Computed values

[rigid-ion Morse (force field)] ordered Zr0.25Ti0.75O2 in C222, uniaxial strain ε = +3% along [001]: strain energy per atom = 7.272 meV/atom, stress along the uniaxial loading direction (positive for tension) = 6.418 GPa
[DFT (PBEsol)] La2CH2 in I-4m2: calculated band gap = 0.00 eV
[DFT (PBEsol)] Li6CSe in P-6m2 (remark: doubtful): atomic volume = 13.0 Å3/atom
[SevenNet-l3i5 (machine-learned potential)] SnS (stannous sulfide) in Fm-3m, in the unit cell of PbS: Voigt–Reuss–Hill shear modulus = 20.74 GPa, modulus of elasticity (Hill average) = 52.93 GPa, C11 = 83.29 GPa, C12 = 17.50 GPa, C44 = 15.09 GPa, Poisson's ratio νH in the Hill approximation = 0.276 [lab value: unstrained SnS (Pnma): shear modulus 23.11 GPa (polycrystal, 97% dense, ultrasonic speeds), Young's modulus 39.6 GPa (ultrasonic pulse echo), Poisson's ratio 0.37 (ultrasonic pulse echo)]
[DFT (PBE)] Er3Ni6Ga2 in Im-3m: atomic volume = 15.7 Å3/atom
[SevenNet-0 (machine-learned potential)] B2 CoFe in Pm-3m, at 1.5 GPa: atomic volume = 10.3 Å3/atom [lab value: CoFe (Pm-3m) at ambient pressure: volume 11.66 Å³/atom (diffraction)]
[SevenNet-0+D3(BJ) (machine-learned potential)] Sc2AsPO8 in I-4m2, uniaxial strain ε = +3% along [100]: strain energy per atom = 6.050 meV/atom, stress along the uniaxial loading direction (positive for tension) = 5.518 GPa
[PET-MAD-S 1.6 (machine-learned potential)] zinc-blende ZnS in F-43m, +1% strain along [110], no Poisson relaxation: strain energy per atom = 0.819 meV/atom, stress along the uniaxial loading direction (positive for tension) = 1.299 GPa
[DFT (PBE)] Ba3HfTi2O9 in Cmmm, uniaxial strain ε = +2% along [100]: strain energy per atom = 4.143 meV/atom, stress along the uniaxial loading direction (positive for tension) = 5.004 GPa
[MACE-MPA-0 (machine-learned potential)] ordered Ge0.5Sn0.5Se2 in Imma: minimum optical phonon frequency ω_min at the Γ point (imaginary modes negative) = 47.24 cm^-1
[r2SCAN+rVV10] Sn3Sb4 in P63/m, pressure: 4.5 GPa: atomic volume = 25.4 Å3/atom
[PET-OMat-S+D3(BJ) (machine-learned potential)] GaInAl2N4 in P4/mmm: ΔHf = -0.55 eV per atom
[PET-OMat-S+D3(BJ) (machine-learned potential)] Sr2BiAsO6 in I4/m, (001) plane strained biaxially by -3%: atomic volume = 13.3 Å3/atom
[revPBE] SnGeSi in P3m1, uniaxial strain ε = -2.4% along [0001]: density of states within about 0.2 eV of the Fermi energy = 0.037 states/eV per atom
[DFT-LDA] PtNiSi in P3m1: density of states within about 0.2 eV of the Fermi energy = 0.398 states/eV per atom
[r2SCAN meta-GGA] CoCuGa3 in P3m1: density of states within about 0.2 eV of the Fermi energy = 0.273 states/eV per atom
[vdW-DF-cx] NbMoSe4, ultrathin sheet: density of states within about 0.2 eV of the Fermi energy = 0.663 states/eV per atom
[PBE+D3(BJ)] SbVSe4 in P-6m2, +2% biaxial strain in the (0001) plane, other dimensions held: magnetization M = 0.16 μB per atom
[revPBE+D3(BJ)] Se (elemental selenium) in P3121: atomic volume = 23.3 Å3/atom [lab value: volume 26.10 Å³/atom (diffraction)]
[PET-OMat-S (machine-learned potential)] Al3SbAs2 in P3m1 (remark: without LO-TO splitting): highest-frequency Γ mode without LO–TO splitting = 356 cm^-1
[DFT (PBEsol)] Y2MoN2O2 in P-6m2: cell parameter a = 3.351 angstrom, lattice parameter c = 9.603 angstrom, theoretical density = 5.937 g/cm³, mean nearest-neighbour distance = 2.152 angstrom
[DFT (PBE)] Cu11Ni in P-6m2: ΔHf = 0.02 eV per atom
[PET-OMat-S (machine-learned potential)] C15 ZrMo2, (001) biaxial strain, ε∥ = +1.6%, ε⊥ = 0: strain energy per atom = 11.32 meV/atom, avg. in-plane stress (+ = tension) = 6.007 GPa
[DFT (PBEsol)] RuCoNiAl in F-43m: cell parameter a = 5.745 angstrom, theoretical density = 8.608 g/cm³, mean nearest-neighbour distance = 2.487 angstrom
[DFT-LDA] HfPtS4 in P2/m: ΔHf = -1.03 eV per atom
[mBJ] Li2TaNbO6 in R3: hole effective mass (harmonic mean over directions) = 2.496 m0
[DFT (PBE)] WO3 (tungstia) in Cmcm, uniaxial strain ε = -1% along [100]: cell parameter a = 5.463 angstrom, b-axis lattice constant = 5.579 angstrom, lattice parameter c = 7.505 angstrom, theoretical density = 6.731 g/cm³, distance from oxygen to the furthest atom in its first coordination sphere = 1.906 angstrom, average Poisson strain = 0.310 % [lab value: unstrained WO3 (monoclinic, P21/c): density 7.2 g/cm³]
[DFT (PBE)] In5AlAs6 in P3m1: calculated band gap = 0.00 eV
[PBE+D3(BJ)] MoSeTe in P-6m2: C13 = 15.11 GPa, C33 = 69.09 GPa, C44 = 26.50 GPa, Poisson's ratio νH in the Hill approximation = 0.192
[MACE-MPA-0 (machine-learned potential)] BaSi6N8 in Imm2, (100) plane strained biaxially by +1%: strain energy per atom = 2.472 meV/atom, avg. in-plane stress (+ = tension) = 3.204 GPa
[HSE06@PBE] Hf4PtS8TeSe, sheet, +0.75% biaxial strain in its plane: calculated minimum direct band gap = 0.921 eV
[r2SCAN meta-GGA] LiMnCrF6 in P42nm: magnetization M = 0.89 μB per atom [lab value: LiMnCrF6 (phase not stated): saturation moment per atom 0.456 μB (4.2 K)]